Formula & Symmetry & Case & measured & Functional & Largest local spin magnetic moment μ_spin [μB] \\
\hline
FeWO4 (iron(II) tungstate) & #2 & - & FeWO4 (P2/c): ordered moment 4.75 μB (for Fe, at 30 K, by neutron diffraction, on a powder) & DFT-HSE06 & 3.671 \\
Rb2CoF4 & #139 & AFM stacking of FM (101) layers & - & DFT-HSE06 & 2.765 \\
MgV2O5 & Cmcm & +2.4% uniaxial strain along [001], other dimensions held & - & DFT-HSE06 & 1.033 \\
TlFeCl6 & #148 & parallel spin alignment & - & LDA+U & 3.921 \\